DFT results

1. pyrite-type zinc disulfide: r2SCAN0 theoretical energy gap 3.48 eV; vs experimental value: band gap 2.7 eV
2. Ba3Bi2TeO9 (space group P-3c1), on the r2SCAN structure: GLLB-SC theoretical energy gap 3.71 eV
3. carlinite (thallium(I) sulfide), geometry optimized at the r²SCAN+rVV10 level: r2SCANh theoretical energy gap 1.56 eV; vs experimental value: band gap 1.12 eV (anti-CdI2-type superstructure, optical absorption)
4. BaB₆ (barium hexaboride) (space group Pm3̄m): HSE06 hybrid DFT theoretical energy gap 0.40 eV